Zr3CN2 (C2/m), ordering with C2/m symmetry, 50% of pairs unlike by PET-OMAD-S (machine-learned potential) -> formation energy from the elements -1.7 eV per atom
rock-salt TiN (Fm-3m) by LDA -> elastic stiffness coefficient c44 179.9 GPa, Poisson's ratio (Hill) 0.226, polycrystalline longitudinal sound velocity 10.37 km s⁻¹, speed of sound (shear waves, polycrystal) 6.171 km s⁻¹, elastic-constant Debye temperature T_D 975.3 K [lab value: C44 = 170 GPa (cubic), Poisson's ratio = 0.25, longitudinal speed of sound = 9.4 km/s (Brillouin scattering), transverse speed of sound = 5.72 km/s (Brillouin scattering), Debye temperature = 636 K (rock-salt (B1))]
B20 manganese monosilicide, uniaxially strained by +1.2% along [110] by LDA -> net magnetization 0.5 μB/atom [lab value: unstrained MnSi (cubic B20, P213): saturation moment per atom = 0.2 μB (single crystal, SQUID magnetometry)]
Si2GeO6 (C222), uniaxially strained by +0.8% along [100] by PBE+D3 -> E_strain 0.299 meV/atom, σ_uniaxial (tensile > 0) 0.840 GPa
L12 Ag3In by GGA-PBEsol (remark: without LO-TO splitting) -> ω_max(Γ) 158 1/cm
cubic strontium fluoride, (110) biaxial strain, ε = +0.8% by HSE06@PBE -> computed minimum direct band gap 9.118 eV
tin germanide SnGe (P63mc) by LAK (remark: doubtful: it includes the strain energy of another functional's geometry) -> total-energy difference E − E_P2/c -382.1 meV/atom
GeSSe (P3m1) by PBE+D3(BJ) -> compression modulus 39 GPa
HfZrGe2O8 (C222) by SevenNet-0 (machine-learned potential) -> compression modulus 166 GPa
CrTiNbN3 (P-3m1), P-3m1 order with 33% unlike pairs by PET-OMat-S (machine-learned potential) -> speed of sound (shear waves, polycrystal) 4.272 km s⁻¹, elastic-constant Debye temperature T_D 663.4 K
intermetallic Cd3Ag2 (P4/mmm) by GGA-PBE -> volume per atom 20 Å³/atom
HZO (HfZrO4) (P-4m2), uniaxially strained by -1.6% along [110] by GGA-PBE (remark: without LO-TO splitting) -> ω_max(Γ) 654 1/cm
MgAg2SiTe4 (I-4) by HSE06@PBE -> computed VBM–CBM gap 1.7 eV
hafnium zirconium sulfide HfZrS4 (P2/m) by SevenNet-0+D3(BJ) (machine-learned potential) -> volume per atom 22 Å³/atom
Ta2NbSi6 (C222), at 7.5 GPa by GGA-PBEsol -> Fermi-level density of states 0.350 states/eV per atom
MnVSb2 (P-3m1) by AM05 -> DOS near E_F (about ±0.2 eV) 0.920 states/eV per atom, mean Fermi velocity ⟨v_F⟩ 2.106 10⁵ m/s, near-E_F spin polarization 23.68 %, maximum site-projected spin moment 2.874 μ_B
cubic lead hafnate (Pm-3m) by PET-OMat-S (machine-learned potential) -> compression modulus 166 GPa [lab value: PbHfO3 (orthorhombic perovskite, Pbam): bulk modulus = 142 GPa]
yttrium iron cobalt boride Y2FeCo3B4 (C222), uniaxially strained by +3.6% along [001] by GGA-PBEsol -> length of lattice vector a 4.993 angstrom, b-axis length 9.094 angstrom, lattice parameter c 5.197 angstrom, mass per unit volume 6.386 g/cm³, average nearest-neighbour interatomic distance 2.160 angstrom, shortest bond length from B to its first coordination sphere 1.977 angstrom
marcasite FeS2 (Pnnm), +2% biaxial strain in the (001) plane by GGA-PBE -> length of lattice vector a 4.525 angstrom, b-axis length 5.519 angstrom, lattice parameter c 3.358 angstrom, mass per unit volume 4.751 g/cm³, average nearest-neighbour interatomic distance 2.254 angstrom, shortest bond length from S to its first coordination sphere 2.254 angstrom [lab value: FeS2 (marcasite, Pnnm): a = 4.447, b = 5.429, c = 3.385 Å (single crystal, 160 K, Pnnm setting, single-crystal X-ray diffraction, on the paper's own axes); unstrained FeS2 (marcasite, Pnnm): density = 4.89 g/cm³]
SiGe (P3m1), (0001) biaxial strain, ε = +2.4% by LAK -> E_strain 15.51 meV/atom, half-trace of the in-plane stress tensor (compression negative) 4.465 GPa
intermetallic CoCuAl2 (P4/mmm), under 2 GPa pressure by GGA-PBE -> wavenumber of the lowest-lying optical phonon at the Brillouin zone centre (negative if imaginary) 154.1 1/cm
Au2PbPSb (Amm2), (001)-plane biaxial strain: +4.5%, cell clamped out of plane by WC -> DOS near E_F (about ±0.2 eV) 0.461 states/eV per atom
cadmium mercury sulfide Cd2HgS3 (Imm2), (001) biaxial strain, ε = -2.25% by Stillinger-Weber (force field) -> volume per atom 24 Å³/atom
Cu2OSe (P-6m2) by MACE-MPA-0 (machine-learned potential) (remark: without LO-TO splitting) -> ω_max(Γ) 207 1/cm
cesium hexaiodostannate double perovskite by r²SCAN -> computed minimum direct band gap 0.459 eV
rock-salt ZnTe (Fm-3m) by GGA-PBE -> DOS near E_F (about ±0.2 eV) 0.510 states/eV per atom, mean Fermi velocity ⟨v_F⟩ 6.182 10⁵ m/s
lanthanum lead hafnium oxide La2PbHfO6 (R-3) by PBE+U -> direction-averaged hole mass m_h (harmonic mean) 0.970 m_0, G_Hill 43.83 GPa, aggregate Young's modulus Y (VRH) 113.0 GPa, elastic stiffness coefficient c11 190.1 GPa, elastic stiffness coefficient c12 95.93 GPa
WSSe, freestanding sheet, +3% in-plane biaxial strain by GGA-PBEsol -> E_strain 26.03 meV/atom, average in-plane stress σ_2D (+ tensile, − compressive) 4.486 N/m
Pb4SnS4Te (R3m), +4.5% uniaxial strain along [010], other dimensions held by LDA -> E_strain 15.32 meV/atom, σ_uniaxial (tensile > 0) 3.989 GPa
hafnium zirconium carbide HfZrC2 (P4/mmm), uniaxially strained by -1.5% along [100] by GGA-PBE (remark: without LO-TO splitting) -> ω_max(Γ) 548 1/cm
Ga2Al2N2AsP (P2) by GGA-PBE (remark: doubtful) -> DOS near E_F (about ±0.2 eV) 0.099 states/eV per atom
barium tungsten oxide BaW6O18 (P6mm), (0001) biaxial strain, ε = -3% by PET-MAD-S 1.6 (machine-learned potential) -> E_strain 36.92 meV/atom, half-trace of the in-plane stress tensor (compression negative) -14.36 GPa